DFT results

| compound | symmetry | case | functional | remark | result | experiment |
|---|---|---|---|---|---|---|
| Hf1 Mo5 Ta4 | R-3m | - | r2SCAN meta-GGA | 62% if the elements aren't told apart | surface area fraction of the dominant form on the equilibrium crystal shape 34 % | - |
| Al7 O48 W1 Y24 | P1 | - | r2SCAN meta-GGA | the magnetic order is undecided | magnetic moment 0.04 μ_B/atom | - |
| Mg2 N4 Si1 | P-4 | - | r2SCAN meta-GGA | - | heat of formation -0.39 eV per atom | - |
| (10-10)-oriented O1 Zr3 surface | R-3c | - | r2SCAN+rVV10 | - | vacuum work function 3.17 eV | - |
| CsVO3 | Pbcm | - | r2SCAN meta-GGA | - | magnetic moment 0.00 μ_B/atom | - |
| Bi1 Te1 Zr3 | P4/nmm | - | r2SCAN+rVV10 | - | heat of formation -0.56 eV per atom | - |
| B16 Sc7 V1 | P6/mmm | - | r2SCAN meta-GGA | - | volume per atom 9.7 Å³/atom | - |
| (001)-oriented Cd1 Ga4 Rh5 surface | P4/mmm | - | r2SCAN meta-GGA | - | surface energy 1.60 J/m2 | - |
| Hf2Ti2N3 | C2/m | - | r2SCAN+rVV10 | - | elongation ratio of the Wulff shape 1.06; flatness of the equilibrium crystal shape 1.039; surface area fraction of the dominant form on the equilibrium crystal shape 65 %; weighted surface energy of the Wulff shape 2.09 J/m2; energy of formation for a particle 5 nanometres in size -1.593 eV per atom; sphericity (Wulff construction) 0.84 | - |
| Ag2CuCoO4 | P2/m | - | PBE0 | - | calculated band gap E_g 1.51 eV | - |
| Y2Si3O3N4 | P-421m | - | DD-RSH-CAM with spin-orbit coupling | - | calculated band gap E_g 5.03 eV | - |
| Ge1 Li2 O1 S2 | Cmc21 | - | r2SCAN, for its lowest face | - | surface energy 0.14 J/m2; ionisation energy (IE) for this crystal face 6.05 eV | - |
| Zn17FeW18N36 | C2/m | (201) surface | r2SCAN meta-GGA | perhaps lowered by a distortion | surface energy 2.30 J/m2 | - |
| Nb2 S1 Se2 | P21/m | - | r2SCAN+D4 | - | mass density 6.46 g/cm³; energy above the convex hull of competing phases 88 meV per atom; density of states at the Fermi level 0.43 per eV per atom | - |
| As2 Cu1 Ga3 Se2 | P-4m2 | - | a search for surface states (r2SCAN+rVV10) | - | calculated intrusion of empty surface bands into the bulk gap 0.00 eV; calculated intrusion of filled surface bands into the bulk gap 0.00 eV; calculated part of the energy gap E_g taken up by surface states 0.00 eV | - |
| (132)-oriented Al5 Sb3 Te3 surface | Pmm2 | - | r2SCAN meta-GGA | - | surface energy 0.54 J/m2 | - |
| (0001)-oriented N1 O1 Zr6 surface | R-3 | - | r2SCAN meta-GGA | - | surface energy 1.85 J/m2 | - |
| ZnMnGeO4 | Pnma | - | HSE06 (on a learned potential's structures, which DFT didn't relax again where its forces were small, with any size correction from that potential's own relaxations, and in HSE06's lattice) | here with no correction for the supercell's size | HSE06-calculated migration energy E_m of Cu_i along the easiest route 1.273 eV | - |
| In1 Ta4 | R-3m | - | r2SCAN meta-GGA | - | mass density 14.92 g/cm³; energy above the convex hull of competing phases 118 meV per atom; cohesive energy (E_coh) 6.73 eV per atom; density of states at the Fermi level 0.99 per eV per atom | - |
| Cu3 Li4 Ni3 O16 Te2 | Cm | - | r2SCAN meta-GGA | - | heat of formation -1.29 eV per atom | - |
| Ba2Ca2P2O | I4/mmm | - | r2SCAN+rVV10 | - | mass density 4.04 g/cm³; energy above the convex hull of competing phases -67 meV per atom; cohesive energy (E_coh) 4.63 eV per atom | - |
| O32 Pb7 Ti12 Zn1 | Cm | - | HSE06+D3 | - | calculated band gap E_g 2.85 eV | - |
| B2 Ca3 Ni7 | R-3m | - | r2SCAN meta-GGA | - | volume per atom 13.2 Å³/atom | volume 13.71 Å³/atom (diffraction) |
| Bi1 C1 Zr2 | P63/mmc | - | r2SCAN, for its lowest face | - | surface energy 1.06 J/m2; work function 4.70 eV | - |
| Cs3IO5 | Cmcm | - | r2SCAN meta-GGA | - | heat of formation -1.25 eV per atom | - |
| N2 Sc1 Ti1 | R-3m | isolated Ca impurity | r2SCAN meta-GGA | - | calcium heat of solution -1.19 eV; solution enthalpy ΔH_sol of Ca at the solid solubility limit 0.45 eV; ΔV per Ca atom 4.3 Å^3 | - |
| Ga8As7P | F-43m | - | r2SCAN meta-GGA | - | calculated band gap E_g 1.10 eV | - |
| Zr3AlC2 MAX phase | P63/mmc | - | r2SCAN meta-GGA | - | elongation ratio of the Wulff shape 1.07; flatness of the equilibrium crystal shape 1; surface area fraction of the dominant form on the equilibrium crystal shape 49.1 %; weighted surface energy of the Wulff shape 2.02 J/m2; energy of formation for a particle 5 nanometres in size -0.593 eV per atom; sphericity (Wulff construction) 0.93 | - |
| (211)-oriented Fe13 Ge3 surface | Pm-3m | - | r2SCAN meta-GGA | - | surface energy 2.08 J/m2 | - |
| MgNi2Sn | Fm-3m | - | r2SCAN meta-GGA | - | modulus of rigidity 55 GPa; Young's modulus 144 GPa | - |
| 2H-WS2 | P63/mmc | (10-12) surface | r2SCAN+rVV10 | - | surface energy 1.43 J/m2 | - |
| (01-12)-oriented Au1 Pt2 surface | P-3m1 | - | r2SCAN meta-GGA | - | vacuum work function 5.37 eV | - |